DFT-PBEsol gives an Y-on-Sn substitution (Y_{Sn}) in calcium orthostannate (Pbam) (site fraction 1/4) a total spin magnetic moment of the cell of 1 μB and a maximum local spin moment of 0.263 μB.

DFT (r2SCAN) predicts that the (110) surface of Sr2Ca2In2N (I4_1/amd) (3.6 Å thin film) has a density of states N(E) averaged over approximately EF ± 0.2 eV of 0.761 states/eV per atom.

Experimentally, undoped SnS2 (hexagonal, P-3m1) has a band gap of 2.22 eV (300 K). TPSSh gives a Ge-on-Sn substitution (Ge_{Sn}) in 2H-tin disulfide (site fraction 1/9) a calculated largest energy gap near the Fermi level of 2.039 eV and a calculated HOMO-LUMO energy gap ΔEHL of 2.039 eV.

DFT (r2SCAN) gives Nb4InC2P (P-6m2) a density of states N(E) averaged over approximately EF ± 0.2 eV of 0.421 states/eV per atom.

hybrid DFT (HSE06) predicts that the (001) surface of Ca2GeS4 (Fddd) (11.3 Å film) has a calculated band-gap energy of 3.29 eV.

DFT (r2SCAN) predicts that the (100) surface of Zr2TiO6 (P4_2/mnm) (9.5 Å thin film) has an ionization potential (IP) of 7.82 eV.

hybrid DFT (HSE06) predicts that a (110)-oriented film of Ag3CuAl2 (ca. 9 Å thick, in the ordered crystal's own setting) (remark: doubtful) has a density of states N(E) averaged over approximately EF ± 0.2 eV of 0.242 states/eV per atom.

DFT-PBEsol predicts that a Si-on-Cu substitution (Si_{Cu}) in CsCl-type PdCu (with 12.5% silicon) has a density of states N(E) averaged over approximately EF ± 0.4 eV of 0.323 states/eV per atom.

HSE12 gives potassium hexafluoroarsenate (C2/m) a calculated minimum vertical band gap of 9.071 eV.

DFT (r2SCAN) gives Ti2Ni (Fmmm) a density of states N(E) averaged over approximately EF ± 0.4 eV of 0.814 states/eV per atom.

DFT (LDA) predicts that Ba3SeTe2 (P-3m1) has a volume per atom of 38.2 Å3/atom.

HSE12 predicts that an Al-on-Ge substitution (Al_{Ge}) in Ag2FeGeSe4 (Pm) (site fraction 1/4) (remark: doubtful: the run may have ended in a false, metastable or unconverged electronic or spin state) has a calculated HOMO-LUMO energy gap ΔEHL of 0.000 eV, a total spin magnetic moment of the cell of 0.000 μB and a maximum local spin moment of 3.634 μB.

r2SCAN+SOC predicts that Y2GeSb (Cmcm) has a density of states N(E) averaged over approximately EF ± 0.2 eV of 0.329 states/eV per atom.

DFT-PBEsol gives an Au-on-Ge substitution (Au_{Ge}) in Sn4GeTe5 (I4) (site fraction 1/4) a calculated HOMO-LUMO energy gap ΔEHL of 0.000 eV.

DFT (r2SCAN) predicts that the (101) surface of PoGa2Se4 (I4/m) (9.7 Å thin film) has an ionization potential (IP) of 5.79 eV.

DFT-PBEsol gives LaScZn8Ga4 (C2/m) an enthalpy of formation of -0.27 eV/atom.

DFT (r2SCAN) predicts that the (110) surface of Ru2PtNiAl4 (P4/mmm) (8.5 Å thin film) has a mean NN distance of 2.515 Å, a z_max − z_min of the slab's atomic positions of 6.470 Å and a shortest interatomic distance of 2.412 Å.

hybrid DFT (HSE06) predicts that YAgS2 (P3m1) has a calculated band-gap energy of 3.19 eV.

DFT (r2SCAN) predicts that the (100) surface of Ag2S3 (Fdd2) (9.0 Å film) has an electron affinity χ of 4.65 eV.

DFT-PBEsol gives Cr3B2 (P4/mbm) a bulk modulus B0 of 321 GPa.

DFT (r2SCAN) gives a Cd-on-Ag substitution (Cd_{Ag}) in Ag3NbS4 (P-43m) (site fraction 1/12) an energy of substitution of 0.36 eV.

HISS predicts that the (001) surface of Ca4FeO5 (I4/m) (9.4 Å film) (remark: doubtful: this k-mesh is coarse for a metal) has an ionization potential (IP) of 4.20 eV.

PET-OMAD-S (machine-learned potential) gives RbIrTe2 (R-3m) a minimum optical phonon frequency ω_min at the Γ point (imaginary modes negative) of 52.72 cm-1.

hybrid DFT (HSE06) gives the (11-20) surface of YAuO2 (R-3m) (12.4 Å thin film) a calculated minimum vertical band gap of 3.530 eV.

GW (G0W0 from r2SCAN) predicts that the (11-20) surface of HgAlSCl (P3m1) (3.6 Å thin film) has a calculated minimum vertical band gap of 6.156 eV.

Experiment gives NiO (Fm-3m) a volume of 9.12 Å³/atom (diffraction). r2SCAN+rVV10 gives nickel oxide (I4/mmm) a volume per atom of 9.1 Å3/atom.

PBEsol+D3 predicts that In2BP3 (I-4m2) has a calculated minimum vertical band gap of 0.364 eV.

MACE-MPA-0 (machine-learned potential) predicts that CsK2Cr3Te6 (C2/m) has a bulk modulus B0 of 31 GPa.

DFT (r2SCAN) predicts that a neutral Se-on-Ga antisite in Cr2GaSe4 (Fd-3m) (28-atom cell, from the pure elements) (remark: doubtful: it includes the strain energy of another functional's geometry) has a formation energy of 2.11 eV.

DFT (r2SCAN) gives an isolated sheet of Hf2VSnS8 (P2/m) (2-layer) an ionization potential (IP) of 6.52 eV.

hybrid DFT (HSE06) predicts that a neutral Pt antisite on the La site (Pt_{La}) (next to 7 Pt) in La4Pt3Au (Pmm2) (32-atom simulation cell) has a density of states N(E) averaged over approximately EF ± 0.4 eV of 0.589 states/eV per atom.

HISS predicts that Ag2SnTe3 (Fdd2) has a calculated minimum vertical band gap of 0.469 eV and a direction-averaged hole mass mh (harmonic mean) of 0.167 m_e.